Simulation summary

Cd5SeTe4 [No. 139] (uniaxial strain ∥ [110]: +1%) was studied in DFT-LDA, where its calculated band gap equals 0.00 eV. As measured, unstrained Cd5SeTe4 (alloy, F-43m) has a band gap of 1.43 eV (photoluminescence).
GaAl2N3 [No. 6] (under uniaxial strain of +1% in the [010] direction, other dimensions fixed) was studied in HSE06@PBE, where its calculated band gap equals 4.24 eV. When GaAl2N3 (alloy, P63mc) is measured, the band gap is 4.87 eV (film, optical transmittance and reflectance).
Si2CO6 [No. 5] was studied in HSE06@PBE, where its calculated band gap equals 8.45 eV.
Within DFT (PBE), InTe [No. 225] (+0.5% equibiaxial strain in (001)) is found to have a calculated band gap of 0.00 eV. Experimentally, unstrained InTe (I4/mcm) has a band gap of 0.22 eV (polycrystal, optical absorption).